Calculated properties

[PBEsol] Ga6InP7 (space group I-4m2, no. 119): volume = 21 Å³ per atom
[HSE06] SnNiF6 (space group R-3, no. 148): volume = 14 Å³ per atom [experimental value: volume 13.18 Å³/atom (diffraction)]
[r2SCAN+D3(BJ)-ATM] GaCdMg2Ba (space group I4mm, no. 107): volume = 27 Å³ per atom
[GAM] chalcopyrite AgInSe2 (space group I-42d), -4.5% uniaxial strain along [110]: volume = 30 Å³ per atom [experimental value: unstrained AgInSe2 (I-42d): volume 27.00 Å³/atom (diffraction)]